DFT-PBEsol gives Cu2Al3 [I4/mmm] a mean atomic volume of 14 Å³/atom. PW91 gives a (0001) slab of W4Cr [R-3m] (13.5-Å-thick slab) an electron work function of 4.2 eV. DFT-PBEsol gives a (100) slab of Ni2Cu3 [C2/m] (3.6-Å-thick slab) a mean nearest-neighbour distance of 2.381 Å, a distance between the top and bottom atomic planes of the slab of 2.420 Å and a shortest interatomic distance of 2.298 Å. MACE-MPA-0 (machine-learned potential) predicts that CuSn4 [Ccce] has a bulk modulus K of 49 GPa. SevenNet-0 (machine-learned potential) gives HfFe6Ge6 [P6/mmm] (remark: not the ground state) a mean atomic volume of 14 Å³/atom. In experiments on it, the volume is 13.47 Å³/atom (diffraction). DFT (LDA) gives a neutral Se-site vacancy in Mg3S2Se [I-4m2] (30-site supercell) a calculated largest energy gap near the Fermi level of 1.936 eV and a calculated HOMO-LUMO gap of 1.936 eV. optB86b-vdW predicts that an atomically thin sheet of WMo2S6 [Cm] (2 layers thick) (remark: doubtful) has an E_vac − E_VBM of 5.6 eV. DFT-PBEsol gives a (111) slab of CaF2-type PtAl2 (3.4-Å-thick slab) a mean nearest-neighbour distance of 2.478 Å, a distance between the top and bottom atomic planes of the slab of 1.152 Å and a shortest interatomic distance of 2.478 Å. SevenNet-0 (machine-learned potential) gives the (11-20) surface of TaPbSe2 [P-6m2] (10.2 Å film) a surface energy of 0.5 J m-2. DFT-PBE gives Mg3ZnO4 [R-3m] a lattice constant a of 3.022 Å, a unit-cell parameter c of 29.55 Å, a density ρ of 4.312 g/cc, a mean nearest-neighbour distance of 2.127 Å and an average distance between Zn and its 6 nearest neighbours of 2.166 Å. MACE-MPA-0+D3(BJ) (machine-learned potential) predicts that a neutral Si vacancy in orthorhombic SiSe2 [Ibam] (under +1.5% of biaxial strain in the (100) plane, 36-atom cell, Se-rich) has a formation enthalpy of 1.7 eV. DFT-HSE06 gives HfSiSe [P4/nmm] a calculated energy band gap of 0.0 eV. GFN1-xTB (tight binding) gives Ti2CN [P4/mmm] a GH of 129.1 GPa, a Young's modulus (Voigt–Reuss–Hill average) of 331.8 GPa, a mixing enthalpy with respect to Fm-3m TiN and Fm-3m TiC of -56.90 meV atom⁻¹, a Poisson's ratio (Voigt–Reuss–Hill average) of 0.285, a polycrystalline P-wave velocity of 8.990 km s⁻¹ and a vt (polycrystal) of 4.930 km s⁻¹. As measured, Ti2CN (alloy, Fm-3m) has a Young's modulus of 430 GPa (sound velocity) and a Poisson's ratio of 0.17 (sound velocity). DFT-PBEsol predicts that L12 Fe3Ga has a mean atomic volume of 12 Å³/atom. When it is measured, the volume is 12.67 Å³/atom (diffraction). AM05 predicts that Ga incorporated on the Ti sublattice (site 3 of 3) in Ba2SrTi3O9 [P4mm] (site fraction 1/6) (remark: doubtful: it includes the strain energy of another functional's geometry) has an energy of substitution of 5.7 eV. MACE-MPA-0 (machine-learned potential) gives a neutral Al vacancy in AlCu [R-3m] (32-atom cell, Al-rich) a formation enthalpy of 0.8 eV.